When a free-standing 2D crystal of USb2O6 in C2/m, monoclinic (number of layers: 1) is calculated with HSE06+D3(BJ), the computed lowest direct bandgap is 3.790 eV.
When the (100) Mg3S2Se surface in Immm, orthorhombic (d_slab = 7.4 Å) is calculated with HSE06 hybrid DFT, the computed lowest direct bandgap is 2.604 eV.
We ran HSE06 hybrid DFT on a sheet of Pt2SSe2Te in P21 (3 layers) and found that its computed lowest direct bandgap is 1.534 eV and its hole effective mass (harmonic mean over directions) is 0.802 m_e.
We ran r2SCAN meta-GGA on the (100) La2NBi surface in P4/nmm, tetragonal (d_slab = 9.5 Å) and found that its computed lowest direct bandgap is 0.743 eV.
We ran GW (G0W0 from r2SCAN) on the (11-20) surface of SrPb2Te3 in P-3m1 (6.9 Å film) and found that its computed lowest direct bandgap is 1.450 eV.
When the (10-11) surface of MgHfO3 in R-3 (17.5 Å film) is calculated with HSE06 hybrid DFT, the computed lowest direct bandgap is 5.481 eV.
Experiment gives bulk PbHfO3 (perovskite, Pbam) a band gap of 3.4 eV (optical measurement). We ran HSE06 hybrid DFT on the (010) surface of PbHfO3 in P21/m (6.9 Å film) and found that its computed lowest direct bandgap is 4.224 eV.
When the (100) GaAg2BO4 surface in I-4, tetragonal (d_slab = 9.7 Å) is calculated with HSE03, the computed lowest direct bandgap is 2.213 eV.